| Compound | Space group | Case | measured | Method | Remark | Result |
|---|---|---|---|---|---|---|
| Mg4GeSnO8 | P3m1 | Li substituting for Mg (site 2 of 2), 1 in 8 | - | HSE06 hybrid DFT | - | theoretical widest gap near the Fermi level 3.611 eV; theoretical gap between filled and empty levels 0.000 eV; net spin moment of the cell 1 μB; largest spin moment on one atom 0.252 μB |
| zirconium disulfide | - | neutral S-on-Zr antisite defect in a sheet, calculated in a cell of 36 atoms | - | GFN1-xTB (tight binding) | doubtful | theoretical widest gap near the Fermi level 1.011 eV; theoretical gap between filled and empty levels 1.011 eV |
| rock-salt MgS | Fm-3m | - | - | HSE06 hybrid DFT | - | theoretical widest gap near the Fermi level 3.757 eV; theoretical gap between filled and empty levels 3.757 eV |
| wurtzite zinc selenide | P63mc, No. 186 | S atom occupying a Se lattice site, 1-in-18 replacement | undoped ZnSe (wurtzite, P63mc): band gap = 2.8 eV (300 K, direct) | DFT (PBE) | - | theoretical widest gap near the Fermi level 1.658 eV; theoretical gap between filled and empty levels 1.658 eV |
| Sn3PtS7Se | R3m, No. 160 | - | - | r2SCAN meta-GGA | - | theoretical widest gap near the Fermi level 0.950 eV; theoretical gap between filled and empty levels 0.950 eV |
| Ge2SiN4 | Pm, No. 6 | neutral N vacancy defect (site 8 of 8), calculated in a cell of 28 atoms | - | DFT-LDA | - | theoretical widest gap near the Fermi level 0.592 eV; theoretical gap between filled and empty levels 0.000 eV |
| fluorite calcium fluoride | - | neutral F vacancy defect, calculated in a cell of 24 atoms | undoped CaF2 (Fm-3m): band gap = 12.2 eV | HSE06@PBE | - | theoretical widest gap near the Fermi level 6.884 eV; theoretical gap between filled and empty levels 1.413 eV; net spin moment of the cell 1 μB; largest spin moment on one atom 0.029 μB |
| MoWS4 | P-6m2, No. 187 | Re atom occupying a Mo lattice site, 1-in-4 doping, with -1% equibiaxial strain parallel to (0001) | undoped MoWS4 (alloy, P63/mmc): band gap = 1.4 eV (photoluminescence at ambient conditions) | PW91 | - | theoretical widest gap near the Fermi level 0.628 eV; theoretical gap between filled and empty levels 0.000 eV |
| Ba2ZrTiO6 | Fm-3m, No. 225 | - | Ba2ZrTiO6 (alloy, Pm-3m): band gap = 3.3 eV (diffuse reflectance) | revPBE | - | theoretical widest gap near the Fermi level 2.341 eV; theoretical gap between filled and empty levels 2.341 eV |
| delafossite silver aluminate | R-3m, No. 166 | Mg atom occupying an Al lattice site, 1-in-7 replacement | undoped AgAlO2 (R-3m): optical gap = 3.6 eV (powder, diffuse reflectance) | r2SCAN meta-GGA | - | theoretical widest gap near the Fermi level 1.972 eV; theoretical gap between filled and empty levels 0.000 eV |
| BaSnHf2O6 | Pmm2 | F substituting for O (4-fold site), 16.7% F | - | DFT (PBE) | - | theoretical widest gap near the Fermi level 1.816 eV; theoretical gap between filled and empty levels 0.000 eV |
| Cd5ZnS5Se | P2 | As substituting for S (site 2 of 3), 1 in 10 | - | r2SCAN meta-GGA | - | theoretical widest gap near the Fermi level 0.957 eV; theoretical gap between filled and empty levels 0.000 eV |
| Bi3Sb3Se4Te5 | - | free-standing 2D crystal | - | HSE06@PBE | - | theoretical widest gap near the Fermi level 1.222 eV; theoretical gap between filled and empty levels 1.222 eV |
| quadruple perovskite SrCu3Sn4O12 | - | - | - | DFT (PBE) | - | theoretical widest gap near the Fermi level 0.612 eV; theoretical gap between filled and empty levels 0.612 eV |
| In2PAs | R3m, No. 160 | +3% biaxial epitaxial strain on (0001), i.e. {111} referred to the cubic parent cell | - | r2SCAN0 | - | theoretical widest gap near the Fermi level 1.326 eV; theoretical gap between filled and empty levels 1.326 eV |
| zinc silicon nitride | P3m1, No. 156 | neutral Zn vacancy defect, calculated in a cell of 36 atoms | - | DFT-LDA | - | theoretical widest gap near the Fermi level 1.179 eV; theoretical gap between filled and empty levels 0.000 eV |
| AlBAs2 | I212121 | - | - | DFT (PBEsol) | - | theoretical widest gap near the Fermi level 0.765 eV; theoretical gap between filled and empty levels 0.765 eV |
| CdAl4O7 | C2/c, No. 15 | - | - | HSE06@PBE | - | theoretical widest gap near the Fermi level 4.860 eV; theoretical gap between filled and empty levels 4.860 eV |
| Y2CN3Br | Cmmm, No. 65 | S atom occupying a N lattice site (next to 4 Y), 1-in-12 replacement | - | DFT (PBEsol) | - | theoretical widest gap near the Fermi level 2.026 eV; theoretical gap between filled and empty levels 0.000 eV |
| InGaO3 | R-3, No. 148 | neutral In self-interstitial, calculated in a cell of 40 atoms | undoped InGaO3 (β-Ga2O3 type, C2/m): band gap = 3.3 eV (approximate) | r2SCAN meta-GGA | - | theoretical widest gap near the Fermi level 1.822 eV; theoretical gap between filled and empty levels 0.000 eV |
| Mg2Zn5O7 | R3m, No. 160 | neutral O vacancy defect (site 3 of 7), calculated in a cell of 42 atoms | - | HSE06+D3(BJ)-ATM | - | theoretical widest gap near the Fermi level 2.459 eV; theoretical gap between filled and empty levels 2.459 eV |
| KNaMg2F6 | P4/mmm, No. 123 | O atom occupying a F lattice site (2-fold site), dopant: O, 8.33% | - | HSE06 hybrid DFT | - | theoretical widest gap near the Fermi level 5.495 eV; theoretical gap between filled and empty levels 0.000 eV; net spin moment of the cell 1 μB; largest spin moment on one atom 0.771 μB |
| SnPt2S6 | P-3m1, No. 164 | - | - | HSE06@PBE | - | theoretical widest gap near the Fermi level 0.772 eV; theoretical gap between filled and empty levels 0.772 eV |
| GaBP2 | R3m, No. 160 | Si atom occupying a P lattice site (next to 3 B and 1 Ga), biaxially strained by +1.6% in the (0001) plane ({111} in cubic notation), substituted fraction 1/14 | - | DFT-LDA | - | theoretical widest gap near the Fermi level 0.722 eV; theoretical gap between filled and empty levels 0.000 eV |
| Al3GaP4 | P-43m, No. 215 | neutral Al vacancy defect, calculated in a cell of 32 atoms | - | PW91 | doubtful: the moment doesn't fit the electron count, so bands are partly filled on this k-mesh | theoretical widest gap near the Fermi level 1.220 eV; theoretical gap between filled and empty levels 0.000 eV |
| Cu2SnS3 | Cc | Hg substituting for Cu (site 2 of 2), 25% Hg | - | DFT (PBE) | - | theoretical widest gap near the Fermi level 0.279 eV; theoretical gap between filled and empty levels 0.000 eV |
| alpha-quartz SiO2 | P3121 | - | band gap = 9.0 eV (quartz, approximate) | TASK | - | theoretical widest gap near the Fermi level 8.710 eV; theoretical gap between filled and empty levels 8.710 eV |
| Hf2SnS6 | - | free-standing 2D crystal | - | r2SCAN meta-GGA | - | theoretical widest gap near the Fermi level 1.462 eV; theoretical gap between filled and empty levels 1.462 eV |
| silicon carbide | Amm2, No. 38 | +3% biaxial strain in the (001) plane, indexed on the ordered cell | unstrained SiC (phase not stated): band gap = 2.9 eV | DFT (PBEsol) | - | theoretical widest gap near the Fermi level 0.213 eV; theoretical gap between filled and empty levels 0.213 eV |
| GeSb2Se2Te2 | R3m, No. 160 | - | - | HSEsol | - | theoretical widest gap near the Fermi level 0.255 eV; theoretical gap between filled and empty levels 0.255 eV |
| InAlPAs | R3m, No. 160 | Ge atom occupying an As lattice site, 1-in-7 replacement | - | DFT (PBE) | - | theoretical widest gap near the Fermi level 1.363 eV; theoretical gap between filled and empty levels 0.000 eV |
| SnSSe | P3m1, No. 156 | - | SnSSe (alloy, P-3m1): band gap = 1.59 eV (nanostructure, diffuse reflectance) | r2SCAN+rVV10 | - | theoretical widest gap near the Fermi level 0.623 eV; theoretical gap between filled and empty levels 0.623 eV |